r2SCAN+rVV10 run on rhombohedral K2Ca3O4 in No. 166 finished: computed band gap Eg = 0.0 eV
r²SCAN run on monoclinic NiCo2Mn3O8 in No. 12 finished: computed band gap Eg = 0.0 eV
HSE run on elpasolite Rb2NaLuF6 finished: computed band gap Eg = 8.5 eV
r2SCAN+U+rVV10 run on monoclinic Mn3W2Cl12 in No. 12 finished: computed band gap Eg = 3.6 eV
r2SCANh run on trigonal Ba2Sr2Bi2O9 in No. 164 finished: computed band gap Eg = 1.6 eV
DD-r2SCANH with spin-orbit coupling run on tetragonal RbInS2 in No. 140 finished: computed band gap Eg = 4.0 eV
GGA-PBE run on orthorhombic SrLaReC2 in No. 62 finished: computed band gap Eg = 0.0 eV
GGA-PBE run on trigonal Ba7Au5P6 in No. 156, no spin finished: computed band gap Eg = 0.0 eV
HSE run on cubic K2TeI6 in No. 225 finished: computed band gap Eg = 1.7 eV [experimental value: K2TeI6 (P21/c): optical gap = 1.38 eV (optical)]
HSE run on monoclinic Na2CdO2 in No. 9 finished: computed band gap Eg = 2.2 eV
DD-r2SCANH run on LiMgP in P-43m finished: computed band gap Eg = 2.8 eV [experimental value: LiMgP (cubic MgAgAs type (C1b, half-Heusler), F-43m): band gap = 2.3 eV (powder, 300 K, UV-Vis diffuse reflectance)]
HSE run on monoclinic Pd2S3Cl in No. 12 finished: computed band gap Eg = 1.1 eV
HSE run on orthorhombic Ba2Ag2ZnO2Se2 in No. 64 finished: computed band gap Eg = 2.1 eV
r²SCAN run on rhombohedral Mg2AlNbO6 in No. 155 finished: computed band gap Eg = 3.4 eV
r2SCAN0 run on inverse perovskite LiSrF3 finished: computed band gap Eg = 10.8 eV
r²SCAN run on tetragonal Yb7Pb3O2 in No. 139 finished: computed band gap Eg = 0.0 eV